Computed values

Crystal, Space group, System, Method, Remark, Result, expt.
CaP2O4, #139, -, SevenNet-0 (machine-learned potential), -, volume 13.1 Å³ per atom, -
Bi2ScZr3La4Sb2, #5, -, r2SCAN, -, formation energy -0.83 eV per atom, -
GaFeMnW, #111, -, r2SCAN, -, formation energy 0.13 eV per atom, -
Rh8Mo, #139, -, PET-OMAD-S (machine-learned potential), -, elastic constant C44 202.4 GPa; Poisson's ratio (Hill average) 0.246; longitudinal speed of sound in a polycrystal 6.351 km/s; transverse speed of sound in a polycrystal 3.685 km/s; elastic Debye temperature 509.6 K, -
Al2CrMo3C2, #156, -, r2SCAN, -, formation energy -0.16 eV per atom, -
CaS2C2O6F6, #148, -, r²SCAN+D3(BJ), doubtful, hole mass (harmonic mean over directions) 5.601 m_e, -
AlFe2Cr, #123, -, PBEsol, without LO-TO splitting, highest zone-center phonon 391 cm⁻¹, -
NiPt2Fe3, #156, -, OFR2, -, density of states within about 0.2 eV of the Fermi level 0.972 states/eV per atom; spin polarisation near the Fermi level -63.03 %; largest spin moment on one atom 2.950 μB, -
FeCo2Ge, P4/mmm, -, r2SCAN, doubtful: it includes the strain energy of another functional's geometry, formation energy -0.17 eV per atom, "FeCo2Ge (Fm-3m): formation enthalpy = -46 kJ/mol (give or take 0.022, at 298 K, by direct synthesis calorimetry)"
rhombohedral graphite (C), #166, "ε = +2.4% along [1-100], all other strain components zero", rev-vdW-DF2, -, mean distance to the nearest neighbour 1.434 Å; shortest distance from C to its first shell of neighbours 1.434 Å; longest distance from C to its first shell of neighbours 1.454 Å, -
Ni2PtCo, #123, -, PBEsol, -, formation energy -0.05 eV per atom, -
LuScTa2O8, P2, -, PBEsol, -, electron effective mass 1.70 electron masses, -
Pt2TaMg, #225, -, MACE-MPA-0 (machine-learned potential), -, volume 16.7 Å³ per atom, -
Ir5Sc4Y, #123, -, BEEF-vdW, -, volume 17.6 Å³ per atom, -
CoMoV3Ti3, #42, -, HSE06, doubtful: it includes the strain energy of another functional's geometry, energy relative to the R-3 order 8.782 meV/atom, -
ordered Cd0.375Hg0.625Te, #160, -, PBEsol, -, volume 34.5 Å³ per atom, -